| crystal | symmetry | system | method | remark | highest zone-center phonon frequency [cm-1] | measured |
|---|---|---|---|---|---|---|
| Y₂Ni₂CSi₂ | C2/m | at 1.5 GPa | PBEsol | doubtful: two programs disagree under PBEsol; without LO-TO splitting | 817 | - |
| Ca₄O₃S | I-42m | at 12 GPa | r2SCAN | without LO-TO splitting | 490 | - |
| In4AlAs5 | I-4m2 | - | LDA | without LO-TO splitting | 346 | - |
| HfPdAl2 | P4/mmm | on the lattice of HfPdGa2 | N12 | without LO-TO splitting | 368 | - |
| AuBiOSe | Cmme | - | MACE-MPA-0 (machine-learned potential) | without LO-TO splitting | 390 | - |
| Ti₇Cr | Cmmm | - | SevenNet-0 (machine-learned potential) | without LO-TO splitting | 173 | - |
| In₂Al₂NP₃ | Pmm2 | - | HSE06 | without LO-TO splitting | 649 | - |
| Sc₃Te₂Se | P-3m1 | -4.5% uniaxial strain along [0001], other dimensions held | MACE-MPA-0 (machine-learned potential) | without LO-TO splitting | 216 | - |
| rhombohedral LaAlO3 | R-3c | +2.4% uniaxial strain along [1-100] | r2SCAN | without LO-TO splitting | 751 | - |
| ZnIn₄N₄S | R3m | +2% biaxial strain in the (0001) plane | PET-OMAD-S (machine-learned potential) | without LO-TO splitting | 566 | - |
| β-Ag₂CdI₄ | I-42m | - | BEEF-vdW | without LO-TO splitting | 127 | - |
| Pd3Hg | I4/mmm | on the lattice of Pd3In | HSE06 | without LO-TO splitting | 195 | - |
| perovskite BiInO₃ | Pna2₁ | - | PBEsol | without LO-TO splitting | 569 | - |
| wurtzite ZnO | - | - | PBEsol | without LO-TO splitting | 530 | highest zone-centre phonon = 551.7 cm⁻¹ (single crystal, 10 K, inelastic neutron scattering) |
| PF₅ | P6₃/mmc | - | r2SCAN+D3(BJ) | without LO-TO splitting | 1001 | - |
| PbHgS₂ | P3m1 | - | r2SCAN | without LO-TO splitting | 268 | - |